First-principles data

Si3CGe2 (space group P3m1) ((0001) biaxial strain, ε∥ = +2.25%, ε⊥ = 0) was studied in DFT-PBEsol (remark: doubtful), where its electronic density of states near the Fermi level (within about 0.2 eV) equals 0.111 states/eV per atom.
Within PET-OMat-S (machine-learned potential), a sheet of TiVSnS6 (-2% in-plane biaxial strain) is found to have a strain energy of 7.364 meV per atom and a mean in-plane stress (σxx + σyy)/2 (negative in compression) of -1.757 N/m.
Within DFT-r2SCAN, Pd (palladium) (space group Fm-3m) (at 4.5 GPa) is found to have an atomic volume of 14.6 Å3/atom. Experimentally, Pd (Fm-3m) at ambient pressure has a volume of 14.75 Å³/atom (diffraction).
NbW6 (space group Fmmm) (+1% uniaxial deformation along [001]) was studied in DFT-PBE, where its electronic density of states near the Fermi level (within about 0.2 eV) equals 0.418 states/eV per atom, its strain energy equals 1.720 meV per atom and its σ (uniaxial, tension positive) equals 3.361 GPa.
Within PBE+U, LiMnP2O7 (space group P21) is found to have an atomic volume of 12.3 Å3/atom. As measured, it has a volume of 11.58 Å³/atom (diffraction).
Within DFT-PBEsol, Ba3HfSn2O9 (space group Cmmm) is found to have an atomic volume of 14.2 Å3/atom.
Within DFT-PBE, ordered AlP0.5As0.5 (space group Cm) is found to have an atomic volume of 22.5 Å3/atom.
Within revPBE, Ag (elemental silver) (space group Fm-3m) is found to have an electronic density of states near the Fermi level (within about 0.2 eV) of 0.280 states/eV per atom, an average vF of 13.81 10⁵ m/s, a GH of 24.59 GPa, a Young's modulus (Voigt–Reuss–Hill average) of 66.77 GPa, an elastic modulus C11 of 95.85 GPa and an elastic modulus C12 of 69.20 GPa. Measurements on it find a shear modulus of 30.3 GPa (fcc), a Young's modulus of 76 GPa (fcc, 293 K), a C11 of 124 GPa (fcc, 298 K) and a C12 of 93.4 GPa (A1, single crystal, 298 K, adiabatic).
NbMo3N4 (space group P-3m1) was studied in PET-OMAD-S (machine-learned potential) (remark: without LO-TO splitting), where its highest Γ-point phonon frequency equals 612 cm-1.
Tl2OsCl3Br3 (space group Fmm2) (+1.2% (001) biaxial strain) was studied in DFT-PBEsol, where its theoretical bandgap energy equals 0.00 eV.
Within DFT-PBEsol, Sn6SiO8 (space group P63mc) (-2.4% biaxial strain in the (0001) plane) is found to have an a-axis length of 7.088 Å, a c of 11.94 Å, a D_calc of 5.553 g/cm3, an average nearest-neighbor distance ⟨dNN⟩ of 1.938 Å, a shortest Sn–neighbor distance in the first coordination shell of 2.068 Å and a maximum distance from Sn to its first-shell neighbors of 2.099 Å. Measurements on unstrained Sn6SiO8 (P63mc) find a = 7.374, c = 11.96 Å (diffraction).
A sheet of Pt2SSe3 was studied in PW91, where its theoretical lowest direct bandgap equals 1.592 eV.
AgCuBr2 (space group P3m1) (+1% (0001) biaxial strain) was studied in GFN1-xTB (tight binding), where its theoretical lowest direct bandgap equals 2.158 eV.
Within PET-MAD-S 1.6 (machine-learned potential), ordered Sn0.25Si0.25Ge0.5 (space group I-42d) (+2% strain along [001], no Poisson relaxation) is found to have a frequency of the lowest Γ-point optical mode (negative values denote imaginary frequencies) of 73.27 cm-1.
Within DFT-r2SCAN, LiBiV4O12 (space group P-1) (at 5 GPa) is found to have an a-axis length of 4.947 Å, a b lattice parameter of 6.717 Å, a c of 7.029 Å, a D_calc of 5.012 g/cm3, an average nearest-neighbor distance ⟨dNN⟩ of 1.770 Å and a shortest Li–neighbor distance in the first coordination shell of 2.132 Å.
ordered MoSe1.5Te0.5 (space group P3m1) (-3% (0001) biaxial strain) was studied in PBE+D3(BJ), where its theoretical bandgap energy equals 0.60 eV. Experiment gives MoSe1.5Te0.5 (alloy, P63/mmc) an optical gap of 1.42 eV (1 layer, photoluminescence peak).